Calculated properties

Compound, Space group, Theory, Result, observed
triclinic Hf₉N₁₀, P1̄, r²SCAN, ΔH_f -1.91 eV/atom, -
cubic Ta (elemental tantalum), P4₁32, r²SCAN, volume per atom 18.6 Å3/atom, Ta (P-421m): volume 18.41 Å³/atom (diffraction)